Computed values

MoRu3Ge2 [P4/mmm, #123]; PET-OMAD-S (machine-learned potential); volume per atom: 13.7 Å³ per atom
Hg3ZnTe4 [Pm, #6], uniaxial strain ∥ [100]: -3.6%; r2SCAN+D3(BJ)-ATM; volume per atom: 32.6 Å³ per atom
ScRhFeCd [I-4m2, #119]; HSE12s (remark: doubtful: it relaxed to a cell whose proportions differ from the given one's by over 8%); volume per atom: 17.0 Å³ per atom
Ag4Cu4Bi3Sb [P-43m]; HISS; volume per atom: 20.8 Å³ per atom
SnPbGe2 [Pmc2_1, #26], biaxial ε∥ = -0.8%, (001) plane; r²SCAN; volume per atom: 29.9 Å³ per atom
AgAlS2 [P-4m2, #115]; r²SCAN; volume per atom: 21.1 Å³ per atom [measured: AgAlS2 (P3m1): volume = 18.14 Å³/atom (diffraction)]
BaScGeF [P4/nmm, #129], biaxial ε∥ = -1%, (110) plane; SevenNet-0 (machine-learned potential); volume per atom: 24.9 Å³ per atom
HgZnSeTe [R3m, #160]; HSE06; volume per atom: 29.1 Å³ per atom
Co4AlIn2Ge [Pmmm, #47], biaxial ε∥ = +3%, (001) plane; r2SCAN+rVV10; volume per atom: 13.8 Å³ per atom
In3Al2As5 [R3m, #160], at p = 4 GPa; LDA; volume per atom: 24.1 Å³ per atom
LaNi2As2 [I4/mmm, #139], biaxial ε∥ = -0.75%, (001) plane; PBEsol; volume per atom: 16.6 Å³ per atom
FrCs3Cl4 [Cmmm, #65]; HSEsol; volume per atom: 41.8 Å³ per atom
Ba2Cu2MnO2Se2 [I4/mmm, #139]; PBEsol; volume per atom: 17.9 Å³ per atom
Pb3Sn3S2Se4 [P-3m1, #164], uniaxial strain ∥ [1-100]: +2.25%; SG4; volume per atom: 26.3 Å³ per atom
NbAu [Pmma]; PBEsol; volume per atom: 16.9 Å³ per atom
NaRhSe2 [P-3m1, #164]; r²SCAN; volume per atom: 20.4 Å³ per atom
Ge2STe [Cm, #8], biaxial ε∥ = +1%, (001) plane; r²SCAN (remark: doubtful: it relaxed to a cell whose proportions differ from the given one's by over 8%); volume per atom: 25.3 Å³ per atom
Nb2TaMo [Pmmm, #47]; LDA; volume per atom: 16.5 Å³ per atom
wurtzite GaAs [P6_3mc, #186]; PBEsol; volume per atom: 22.6 Å³ per atom [measured: GaAs (F-43m): volume = 22.59 Å³/atom (diffraction)]
YRh2Sn [I4/mmm, #139]; HSE06; volume per atom: 17.8 Å³ per atom
LiBSiS4 [I-4, #82]; PBEsol; volume per atom: 18.0 Å³ per atom
MgRuPdIn [F-43m, #216], biaxial ε∥ = -1.6%, (111) plane; r2SCAN+D3(BJ); volume per atom: 15.4 Å³ per atom
Al4Ga2SbAs5 [R3, #146]; r²SCAN; volume per atom: 23.9 Å³ per atom
Hf2N2S [P6_3/mmc, #194]; PET-MAD-S 1.6 (machine-learned potential); volume per atom: 14.2 Å³ per atom